formula; symmetry; system; method; remark; result; expt.
monoclinic NaMgBO₃; No. 15; -0.5% uniaxial strain along [100]; CHGNet 0.3.0 (machine-learned potential); -; "strain energy 0.092 meV per atom; tension-positive uniaxial stress -0.675 GPa"; -
zinc-blende GaN; No. 216; -; r2SCAN; -; mean atomic volume 11.4 Å3/atom; GaN (P63mc): volume 11.52 Å³/atom (diffraction)
rhombohedral Sn₂GeSiO₆; No. 146; -; PBEsol; -; directional harmonic mean hole mass ⟨1/mh*⟩⁻¹ 0.489 mₑ; -
tetragonal Li₂TaSe₂; No. 115; -; WC; without LO-TO splitting; highest optical phonon frequency at Γ 520 cm^-1; -
FeO; P42/mmc; -; r2SCAN; not the ground state; magnetic moment per atom 1.12 μB/atom; -
orthorhombic LaNiHgSi; No. 65; +2% biaxial strain in the (001) plane; revPBE; -; density of states within about 0.2 eV of the Fermi energy 0.704 states/eV per atom; -
K3TaNb2O9; P4mm; -; LDA; doubtful: it includes the strain energy of another functional's geometry; formation energy from the elements -2.95 eV per atom; -
trigonal InAlN₂; No. 156; -; GW (G0W0 from PBE); -; calculated Eg (direct) 1.816 eV; Al0.5In0.5N (alloy, wurtzite, P63mc): optical gap 2.56 eV (film, sputtered on sapphire, degenerate n-type 10^20-10^21 cm-3, Burstein-Moss shifted)
cubic Sn₃As₄; No. 227; -; PBE+D3(BJ); doubtful: it includes the strain energy of another functional's geometry; total energy with respect to the P63/m structure -73.54 meV per atom; -
cubic SnSiO₄; No. 216; -; rev-vdW-DF2; -; mean atomic volume 22.7 Å3/atom; -
Gd2Zn2P3; C2/m; -; PBE+U; -; formation energy from the elements -0.87 eV per atom; -
BaZrSi3O9; P-6c2; on the lattice of BaTiSi3O9; PBE; -; "average nearest-neighbor distance ⟨dNN⟩ 1.728 Å; average distance from the Zr site to its 6 nearest neighbors 2.071 Å"; -
monoclinic HfWTi₂Si₄; No. 6; -; PET-MAD-S 1.6 (machine-learned potential); -; compression modulus 164 GPa; -
In2Ga2SSe3; P3m1; -; HSE06@PBE; -; calculated E_gap 1.09 eV; -
trigonal InGaSe₂; No. 164; -; PET-OMAD-S+D3(BJ) (machine-learned potential); -; mean atomic volume 25.2 Å3/atom; -
KBiZr2O6; C2/m; +0.75% biaxial strain in the (010) plane; MACE-MPA-0 (machine-learned potential); -; "strain energy 1.087 meV per atom; average in-plane stress (tensile positive) 1.226 GPa"; -